Calculated properties

Q: What does DFT (r2SCAN) give for BaAs2B2O7 [R32]?
A: The lowest zone-center optical phonon frequency (negative if imaginary) is 60.38 1/cm, the average high-frequency dielectric constant is 3.414, the directionally averaged long-wavelength refractive index is 1.848 and the optical birefringence (extraordinary minus ordinary) is -0.124.

Task: estimate the hybrid DFT (HSE06) result for delafossite LaCuO2 [R-3m].
Answer: V/N 18 A^3/atom
Experiment gives it a volume of 18.10 Å³/atom (diffraction).

Task: estimate the DFT-PBEsol result for Co6SiGe2 [P-62m].
Answer: DOS near EF (about ±0.2 eV) 1.351 states/eV per atom, spin polarisation in the vicinity of the Fermi level -56.71 %, G_Hill 81.92 GPa, VRH-averaged elastic modulus E 216.9 GPa, c11 345.4 GPa and c12 207.2 GPa

Q: What does r2SCAN-L give for MoAu3 [Pmmn]?
A: The calculated electronic band gap is 0.0 eV.

Q: What does DFT (r2SCAN) give for wurtzite BeS [P63mc] (-1.5% biaxial strain in the (11-20) plane)?
A: The strain-induced change in total energy is 4.764 meV/atom and the ⟨σ∥⟩ (tension positive) is -3.465 GPa.

Task: estimate the DFT-PBEsol result for TiW [Imma] (lattice parameters set to TiV values).
Answer: calculated electronic band gap 0.0 eV

Task: estimate the DFT (r2SCAN) result for GaIn2BP4 [Pm].
Answer: calculated electronic band gap 0.7 eV

Task: estimate the DFT-PBEsol result for YAuS2 [R-3m].
Answer: V/N 26 A^3/atom

Task: estimate the DFT (r2SCAN) result for KCaSb [P6_3/mmc].
Answer: directionally averaged hole effective mass (harmonic mean) 0.183 mₑ

Q: What does AM05 give for YSH [P-6m2] (+0.8% biaxial strain parallel to (11-20))?
A: The calculated direct band gap is 1.939 eV.

Task: estimate the TM result for Ti2RuSi2 [Immm] (-0.8% biaxial strain parallel to (001)).
Answer: V/N 14 A^3/atom

Q: What does DFT (LDA) give for KGeP [R3m]?
A: The average electron effective mass is 0.30 mₑ.

Task: estimate the hybrid DFT (HSE06) result for ordered HgTe0.25Se0.75 [P-43m].
Answer: calculated electronic band gap 0.0 eV

Q: What does DFT (r2SCAN) give for Ca4AsBiO [I4mm]?
A: The formation energy from the elements is -1.8 eV atom⁻¹.

Task: estimate the PBEsol+DMFT result for Ta3RuN4 [P-6m2].
Answer: maximum PM-phase persistent d-shell moment 0.647 Bohr magnetons, instantaneous d-shell moment (maximum over sites) 1.837 Bohr magnetons and quasiparticle mass renormalization 1.436

Q: What does PET-OMAD-S (machine-learned potential) give for V3MoN4 [P-6m2]?
A: The formation energy from the elements is -1.2 eV atom⁻¹.